BaGa2Sb2 (Pnma): theory against experiment

Volume: lab: 29.04 Å³/atom (293 K, diffraction) | calculated: r²SCAN+rVV10 29.08 Å³/atom
Band gap: lab: 0.35 eV (orthorhombic, approximate) | calculated: r²SCAN+rVV10 0.24 eV; HSE06 0.43 eV
Density: lab: 5.95 g/cm³ (orthorhombic, calculated from X-ray cell) | calculated: r²SCAN+rVV10 5.94 g/cm³